InAs
functional: r2SCAN+D3(BJ)
volume: 28.1 Å³/atom
measured: volume = 27.79 Å³/atom (diffraction)

Zn2Sr (Fd-3m, no. 227)
functional: GGA-PBEsol
remark: without LO-TO splitting
highest zone-center phonon frequency: 134 cm-1

Ga2Sc5N7 (R-3m, no. 166)
functional: WC
hole mass (harmonic mean over directions): 0.671 m_e

PbCdSe2 (P4mm, no. 99), at 1 GPa
functional: LDA
density of states within about 0.2 eV of the Fermi level: 0.180 states/eV per atom
mean Fermi velocity: 5.595 10⁵ m/s

Mg2TiSiO6 (R3), +1% uniaxial strain along [0001]
functional: PBE0
computed band gap: 5.89 eV

wurtzite AlSb
functional: LDA
computed smallest direct gap: 0.987 eV
measured: AlSb (zincblende, F-43m): smallest direct gap = 2.22 eV

NbAl (P4/mmm)
functional: GGA-PBEsol
computed band gap: 0.00 eV

ScAsSe2Te (R3m)
functional: r2SCAN+rVV10
remark: doubtful: it includes the strain energy of another functional's geometry
formation energy: -0.99 eV/atom